{"formula": "Pt2In2Sn", "sg": "P-3m1", "xc": "GAM", "mean atomic volume [Å^3/atom]": 21.6}
{"formula": "Y2InSc3O6", "sg": "C2/m, No. 12", "xc": "DFT-HSE06", "mean atomic volume [Å^3/atom]": 16.2}
{"formula": "BeTe", "sg": "Fm-3m, No. 225", "xc": "DFT-r2SCAN", "mean atomic volume [Å^3/atom]": 19.4}
{"formula": "AuCd-type MoPt", "case": "ε_biax = -2.4% in the (010) plane", "xc": "SevenNet-l3i5 (machine-learned potential)", "mean atomic volume [Å^3/atom]": 15.2}
{"formula": "ZrRh3B", "sg": "Pm-3m, No. 221", "xc": "optB88-vdW", "mean atomic volume [Å^3/atom]": 14.3}
{"formula": "TaPd2", "sg": "I4/mmm", "xc": "MACE-MPA-0 (machine-learned potential)", "mean atomic volume [Å^3/atom]": 16.1, "lab value": "TaPd2 (Immm): volume 15.36 Å³/atom (diffraction)"}
{"formula": "InAlPAs", "sg": "R3m, No. 160", "case": "ε_biax = +1% in the (0001) plane", "xc": "PET-MAD-S 1.6 (machine-learned potential)", "mean atomic volume [Å^3/atom]": 24.6}
{"formula": "ScAg2Ga2", "sg": "I4/mmm, No. 139", "xc": "HSE12s", "mean atomic volume [Å^3/atom]": 18.8}
{"formula": "Sr2Ge", "sg": "Fm-3m, No. 225", "xc": "DFT-PBEsol", "mean atomic volume [Å^3/atom]": 36.3, "lab value": "Sr2Ge (Pnma): volume 33.67 Å³/atom (diffraction)"}
{"formula": "Cu3Au-type Pd3Sn", "case": "ε_biax = +3% in the (110) plane", "xc": "rSCAN", "mean atomic volume [Å^3/atom]": 16.6, "lab value": "unstrained Pd3Sn (Pm-3m): volume 15.71 Å³/atom (diffraction)"}
{"formula": "RuNiCu4", "sg": "P4/mmm, No. 123", "xc": "HSEsol+SOC", "mean atomic volume [Å^3/atom]": 11.5}
{"formula": "Ag5Pt", "sg": "Pmmm, No. 47", "xc": "EAM (force field)", "mean atomic volume [Å^3/atom]": 16.3}